Calculated properties

- wurtzite SiGe (P63mc): PET-OMat-S (machine-learned potential) formation energy 0.03 eV per atom
- orthorhombic BaSi (#63): PBEsol formation energy -0.47 eV per atom [measured: formation enthalpy -100.2 kJ/mol (powder, Knudsen effusion vapour pressures)]
- NaBiO2 (P63/mmc): PBE formation energy -1.10 eV per atom
- rhombohedral CsLiTaNbO<sub>6</sub> (#160): SevenNet-l3i5+D3(BJ) (machine-learned potential) formation energy -2.42 eV per atom
- trigonal Pb<sub>3</sub>Ge<sub>2</sub>Sn (#156): PW91 (remark: doubtful: it includes the strain energy of another functional's geometry) formation energy 0.20 eV per atom
- orthorhombic ordered Cd<sub>0.5</sub>Zn<sub>0.5</sub>Se (#26): PBE formation energy -0.65 eV per atom
- hexagonal LiCuH<sub>2</sub> (#194): PBE formation energy -0.03 eV per atom
- rhombohedral PbSnPSb (#160): PET-MAD-S 1.6+D3(BJ) (machine-learned potential) formation energy 0.05 eV per atom
- trigonal AgAu<sub>6</sub>Sn<sub>5</sub> (#156): LDA (remark: doubtful: it includes the strain energy of another functional's geometry) formation energy 0.05 eV per atom
- trigonal ordered HfS<sub>1.5</sub>Se<sub>0.5</sub> (#156): rSCAN (remark: doubtful: it includes the strain energy of another functional's geometry) formation energy -1.76 eV per atom
- orthorhombic Ni<sub>3</sub>In<sub>5</sub>Sn<sub>3</sub>Sb (#38): PBEsol formation energy -0.11 eV per atom
- HgCdSeTe (I-4m2): PET-OMat-S (machine-learned potential) formation energy -0.35 eV per atom
- hexagonal Pb<sub>3</sub>BPO<sub>3</sub> (#194): optB86b-vdW (remark: doubtful: it includes the strain energy of another functional's geometry) formation energy -1.25 eV per atom
- trigonal Pb<sub>6</sub>O (#163): MACE-MPA-0 (machine-learned potential) formation energy -0.18 eV per atom
- monoclinic Y<sub>2</sub>ScInN<sub>4</sub> (#8): PET-OMAD-S (machine-learned potential) formation energy -1.39 eV per atom
- hexagonal Ag<sub>3</sub>InGa<sub>2</sub>C<sub>3</sub> (#189): PBE (remark: doubtful: it includes the strain energy of another functional's geometry) formation energy 0.64 eV per atom
- cubic InB<sub>3</sub>N<sub>4</sub> (#215): vdW-DF-cx formation energy -0.56 eV per atom
- tetragonal Sr<sub>2</sub>HfZrO<sub>6</sub> (#123): LDA formation energy -3.63 eV per atom
- tetragonal WSe<sub>2</sub> (#136): PBEsol formation energy -0.10 eV per atom [measured: WSe2 (P63/mmc): formation enthalpy -0.6402 eV/atom (298 K)]
- tetragonal LaTaO<sub>4</sub> (#115): r2SCAN formation energy -3.20 eV per atom
- hexagonal Gd<sub>10</sub>RhCd<sub>3</sub> (#194): PBE+U formation energy -0.26 eV per atom
- monoclinic ordered PbSe<sub>0.5</sub>Te<sub>0.5</sub> (#12), C2/m-ordered: PBE (remark: doubtful: it includes the strain energy of another functional's geometry) formation energy -0.45 eV per atom
- C14 SrMg2 (P63/mmc): r²SCAN+D3(BJ) (remark: doubtful: it includes the strain energy of another functional's geometry) formation energy -0.11 eV per atom [measured: formation enthalpy -21.3 kJ/mol (MgZn2 type (C14), 298 K)]
- CaCu5-type LaCu<sub>5</sub> (#191): vdW-DF-C09 formation energy -0.13 eV per atom [measured: formation enthalpy -75.7 kJ/mol (298 K)]